Computed values

Crystal & Symmetry & System & Method & Remark & Result & experimental value \\
\hline
PbSiAs2 & R3m & - & PET-OMat-S+D3(BJ) (machine-learned potential) & - & lowest Γ-point phonon frequency excluding acoustic modes (imaginary reported as negative) 37.03 cm-1 & - \\
LaPtSb & F-43m & neutral antimony monovacancy, 24-atom cell & PBEsol & - & calculated HOMO-LUMO gap 0.000 eV & - \\
HfTi2GeO8 & Cmm2 & neutral oxygen monovacancy (site 2 of 4), 24-atom cell, from the pure elements & PBEsol & - & energy of formation 5.6 eV & - \\
SnSi2CGe2 & P3m1 & neutral silicon-on-germanium antisite (next to 4 Si), 24-atom cell, from the pure elements & PW91 & doubtful: it includes the strain energy of another functional's geometry & energy of formation -0.2 eV & - \\
(100)-oriented ThPt2Si2 surface & P4/nmm & 6.4 Å film & r2SCAN & - & γ_surf 1.6 J/m² & - \\
(11-20)-oriented ordered Ge0.75Si0.25 surface & R3m & 12.0 Å film, hydrogen-capped & PBE & - & E_vac − E_CBM 3.6 eV & - \\
β-germanium(IV) nitride & - & - & r2SCAN & doubtful: it includes the strain energy of another functional's geometry & formation energy from the elements -0.2 eV atom⁻¹ & Ge3N4 (phase not stated): formation enthalpy = -0.0917 eV/atom (298 K) \\
(10-10)-oriented hexagonal InGaO3 surface & - & 8.6 Å film & PBEsol & - & ionisation energy 6.2 eV & - \\
GaAlTe2 & P3m1 & sheet, 2 layers & PBE+D3(BJ) & doubtful & E_vac − E_CBM 3.5 eV & - \\
rock-salt InSe & Fm-3m & - & PBEsol & - & density of electronic states g(E) within roughly 0.4 eV on either side of the Fermi level 0.446 states/eV per atom & - \\
sodium bismuth disulfide (NaBiS2) & R-3m & (11-20) slab, 4.0 Å film & revPBE+D3(BJ) & - & ionisation energy 4.8 eV & - \\
delta′-niobium mononitride & - & - & PBE & - & V/N 11 Å³/atom & volume = 10.55 Å³/atom (diffraction) \\